We ran r²SCAN on SrMoO4 (Cmcm) and found that its bulk elastic modulus is 50 GPa. Experiment gives SrMoO4 (I41/a) a bulk modulus of 73 GPa (from elastic constants compiled in Landolt-Börnstein).
When WNbMo4 (P-3m1) is calculated with PBEsol, the bulk elastic modulus is 270 GPa.
When ZrGeS2Se2 (P-3m1) is calculated with rVV10, the bulk elastic modulus is 36 GPa.
When LiRuBr4 (I-4) is calculated with SevenNet-0 (machine-learned potential), the bulk elastic modulus is 10 GPa.